[PBEsol] scheelite strontium tungstate: lattice constant a = 5.409 Å, lattice constant c = 11.844 Å; vs experiment: a = 5.411, c = 11.924 Å (tetragonal)
[rVV10] orthorhombic lead chloride: volume = 26.6 Å³ per atom; vs experiment: volume 25.91 Å³/atom (diffraction)
[QSGW with the vertex] CdSc₂S₄ thiospinel, on the r2SCAN structure: calculated band gap = 2.55 eV; vs experiment: band gap 2.3 eV (spinel)
[r2SCAN+D3] zinc-blende GaP (F-43m): TO phonon at Γ = 366 cm⁻¹; vs experiment: zone-centre TO phonon 366 cm⁻¹ (zincblende, 298 K)